When alpha-LiAlO2 in R-3m (+1.5% biaxial strain in the (0001) plane, other dimensions held) is calculated with DFT-PBEsol, the mean distance to the nearest neighbour is 1.980 Å, the shortest distance from O to its first shell of neighbours is 1.931 Å and the longest distance from O to its first shell of neighbours is 2.126 Å.
We ran DFT-PBEsol on YScAlN₃ (yttrium scandium aluminum nitride) in #156 (remark: without LO-TO splitting) and found that its highest zone-center phonon frequency is 680 cm⁻¹.
We ran PET-OMat-S (machine-learned potential) on CaFeCoP₂ (calcium iron cobalt phosphide) in #119 and found that its volume is 14.4 Å³ per atom.
We ran PET-MAD-S 1.6 (machine-learned potential) on In₂GaN₃ (indium gallium nitride) in #119 and found that its shear modulus (Hill average) is 69.16 GPa, its Young's modulus (Hill average) is 180.2 GPa, its elastic constant C11 is 267.9 GPa, its elastic constant C12 is 59.08 GPa, its elastic constant C13 is 126.4 GPa and its elastic constant C33 is 210.2 GPa.
When CaNi5 in P6/mmm is calculated with DFT-PBE, the volume is 13.8 Å³ per atom.
We ran PBE+D3 on tetragonal LaOF in #129 (under uniaxial strain of -2.4% in the [110] direction) and found that its volume is 16.0 Å³ per atom. Experimentally, unstrained LaOF (P4/nmm) has a volume of 16.32 Å³/atom (diffraction).
When ordered In₀.₈Ga₀.₂P in #44 (under uniaxial strain of -1.2% in the [001] direction) is calculated with DFT-PBEsol, the volume is 24.2 Å³ per atom.
We ran rVV10 on Pb₂BiTaO₆ (lead bismuth tantalum oxide) in #25 (remark: without LO-TO splitting) and found that its highest zone-center phonon frequency is 776 cm⁻¹.
When InGaP2 in P3m1 (P3m1 order with 50% unlike pairs) is calculated with DFT (LDA), the energy relative to the P3m1 order with 25% unlike pairs is -0.184 meV/atom.
When a sheet of Ti2Cl3Br3 is calculated with DFT-PBE (remark: doubtful), the electron affinity is 5.12 eV.
We ran DFT-PBEsol on Li₄Ag₂ZnGe (lithium silver zinc germanide) in #160 and found that its density of states within about 0.2 eV of the Fermi level is 0.255 states/eV per atom.
When ZrTiSi2 in Pmn21 is calculated with MS2, the density of states within about 0.2 eV of the Fermi level is 0.261 states/eV per atom.
When SrAl2TiO6 in P4/mmm is calculated with DFT-PBE, the mean electron effective mass is 0.92 electron masses.
We ran PET-MAD-S 1.6 (machine-learned potential) on ferroelectric NaNO₂ and found that its lowest optical phonon at the zone centre (negative if imaginary) is 127.8 cm⁻¹.
We ran PBE+D3(BJ) on Ni₃TeP₃Cl₃ in #146 (under uniaxial strain of +0.8% in the [0001] direction) and found that its calculated band gap is 0.00 eV.
When ordered Ge₀.₆₂₅Si₀.₃₇₅ in #156 (under biaxial strain of -1.2% in the (0001) plane) is calculated with DFT-r2SCAN, the volume is 21.2 Å³ per atom.
We ran DFT-PBE on Ba₃B₂As₄ in #19 (under biaxial strain of +1% in the (010) plane) and found that its calculated smallest direct gap is 1.450 eV.
We ran HSE06@PBE on TlBiS₂ (thallium bismuth sulfide) in #166 and found that its calculated band gap is 0.62 eV. When it is measured, the band gap is 0.4 eV.
When NbVO4 in I41md is calculated with PET-OMat-S (machine-learned potential), the shear modulus (Hill average) is 76.34 GPa, the Young's modulus (Hill average) is 202.4 GPa, the elastic constant C11 is 405.0 GPa, the elastic constant C12 is 28.49 GPa, the elastic constant C13 is 133.8 GPa and the elastic constant C33 is 346.1 GPa.
When Ga₂InN₃ (gallium indium nitride) in #164 (under uniaxial strain of -2% in the [112̄0] direction) is calculated with DFT-PBE, the mean transverse strain is 0.618 %.
We ran HSE06@PBE on Cd3Ga2SnO8 in Cm and found that its calculated band gap is 2.12 eV.
We ran MACE-MPA-0 (machine-learned potential) on intermetallic ZrGa₃ in #139 and found that its volume is 17.4 Å³ per atom. Experimentally, it has a volume of 17.21 Å³/atom (diffraction).
When SnGe3 in R3m (-1% biaxial strain in the (0001) plane) is calculated with LAK (remark: doubtful: the k-mesh, or the interpolation on it, may be too coarse), the density of states within about 0.2 eV of the Fermi level is 0.015 states/eV per atom.
We ran PET-OMAD-S (machine-learned potential) on GeSi₅ in #156 (under uniaxial strain of +1% in the [0001] direction) and found that its volume is 20.5 Å³ per atom.
We ran DFT-PBE on L12 Rh₃Nb (P = 7.5 GPa) and found that its density of states within about 0.2 eV of the Fermi level is 0.570 states/eV per atom and its mean Fermi velocity is 5.230 10⁵ m/s.
We ran optB88-vdW on NbZrTi₂O₈ (niobium zirconium titanium oxide) in #115 and found that its net magnetic moment is 0.07 μB per atom.
When TaMo₃Se₈ (tantalum molybdenum selenide) in #44 (under biaxial strain of +0.5% in the (010) plane) is calculated with PBE+D3(BJ), the energy relative to the unstrained cell is 0.591 meV/atom and the mean in-plane stress, positive in tension is 1.048 GPa.
When ordered In₀.₇₅Ga₀.₂₅N in #215 is calculated with LAK, the volume is 15.0 Å³ per atom.
We ran rigid-ion Morse (force field) on stishovite (SiO₂) in #136 (P = 5 GPa) and found that its bulk modulus is 325 GPa. Measurements on SiO2 (rutile, P42/mnm) at ambient pressure find a bulk modulus of 298 GPa (300 K).
We ran DFT-r2SCAN on intermetallic BaPd₅ in #191 and found that its density is 9.564 g/cm³, its mean distance to the nearest neighbour is 2.789 Å, its lattice constant a is 5.543 Å, its lattice constant c is 4.367 Å and its mean distance from the Pd site to its first shell of neighbours is 2.729 Å. Measurements on BaPd5 (P6/mmm) find a density of 9.66 g/cm³ (CaCu5 type, X-ray density, X-ray powder diffraction) and a = 5.49, c = 4.34 Å (quoted from Pearson's handbooks).
We ran DFT (LDA) on cubic perovskite MnRbF₃ in #221 and found that its lattice constant a is 4.138 Å, its density is 4.625 g/cm³ and its mean distance to the nearest neighbour is 2.241 Å. In experiments on it, a = 4.25 Å (cubic, X-ray diffraction) and the density is 4.356 g/cm³ (single crystal).
When Sr₂ZrSnO₆ (strontium zirconium tin oxide) in #83 is calculated with DFT-PBEsol, the formation energy is -2.88 eV per atom.